With r2SCAN+rVV10, we obtain for HfBePb (Cmcm) a volume of 19 Å3/atom.

With r2SCAN, we obtain for monoclinic LaMgVO5 (P2_1/c, monoclinic) a volume of 14 Å3/atom.

Calculations on hexagonal ScGa2 (P6/mmm, hexagonal) with r2SCAN yield a volume of 18 Å3/atom. In the lab, ScGa2 (Imma) shows a volume of 18.06 Å³/atom (diffraction).

With PBEsol, we obtain for hexagonal LaRu3B2 (P6/mmm, hexagonal) a volume of 13 Å3/atom. In experiments on it, the volume is 13.63 Å³/atom (diffraction).

With r2SCAN, we obtain for tetragonal PbLa2S3F2 (P4/nmm, tetragonal) a volume of 21 Å3/atom.

Calculations on LaIn2 (Imma) with r2SCAN+rVV10 yield a volume of 28 Å3/atom.

Calculations on orthorhombic Sc3Cu4Ge4 (Immm, orthorhombic) with r2SCAN yield a volume of 16 Å3/atom.

With r2SCAN+rVV10, we obtain for monoclinic Na5CaDy3Cl16 (P2, monoclinic) a volume of 28 Å3/atom.

Calculations on orthorhombic Sr3AlP3 (Pnma, orthorhombic) with r2SCAN yield a volume of 26 Å3/atom.

Calculations on tetragonal SrCaHfO4 (P4_122, tetragonal) with r2SCAN yield a volume of 16 Å3/atom.

With r2SCAN, we obtain for monoclinic ThNb2N4 (C2/m, monoclinic) a volume of 14 Å3/atom.

Calculations on tetragonal La2CoCuGa6 (P4mm, tetragonal) with r2SCAN yield a volume of 19 Å3/atom.

Calculations on hexagonal MgIn2Ga2O7 (P6_3mc, hexagonal) with r2SCAN yield a volume of 12 Å3/atom.

With r2SCAN+rVV10, we obtain for rhombohedral moly disulfide a volume of 18 Å3/atom. As measured, MoS2 (R3m) has a volume of 17.73 Å³/atom (diffraction).

Calculations on monoclinic Li3TcO5 (C2/m, monoclinic) with r2SCAN+rVV10 yield a volume of 11 Å3/atom.

With r2SCAN, we obtain for trigonal YCuTe2 (P3m1, trigonal) a volume of 28 Å3/atom.

Calculations on tetragonal KSmMo2O8 (I-4, tetragonal) with r2SCAN yield a volume of 14 Å3/atom.

Calculations on rhombohedral magnesium orthotellurate (Mg3TeO6) (R3, rhombohedral) with r2SCAN yield a volume of 11 Å3/atom.

With r2SCAN+rVV10, we obtain for hexagonal Th2HfTe3S3 (P-62m, hexagonal) a volume of 24 Å3/atom.

Calculations on zinc-blende aluminum monophosphide (F-43m, cubic) with HSE06+D3 yield a volume of 20 Å3/atom.

With PBE, we obtain for rhombohedral CsPa3As4 (R-3m, rhombohedral) a volume of 28 Å3/atom.

Calculations on trigonal LaSnI (P-3m1, trigonal) with r2SCAN+rVV10 yield a volume of 37 Å3/atom.

Calculations on tetragonal Ce3Ni4Si4 (I4/mmm, tetragonal) with r2SCAN yield a volume of 17 Å3/atom.

Calculations on CaRu3B2 (P6/mmm) with PBEsol yield a volume of 13 Å3/atom.